Compound	Symmetry	Method	Result	expt.
XA-type CoFe2Si	-	DFT (LDA)	length of lattice vector a 5.475 Å	a = 5.64 Å (polycrystal, 295 K, powder X-ray diffraction)
α-WB	-	r2SCAN0	polycrystalline shear modulus G 248 GPa; E (polycrystalline average) 614 GPa; Poisson's ratio of a randomly oriented polycrystal 0.235; c11 655 GPa; c12 254 GPa; c13 241 GPa	WB (β, orthorhombic Bf CrB-type, Cmcm): Young's modulus = 608 GPa
Y5Si3	#193	BLYP	atomic volume 25.6 Å^3/atom	-
monoclinic WZnO4	-	PBE0	calculated smallest direct gap 5.31 eV	-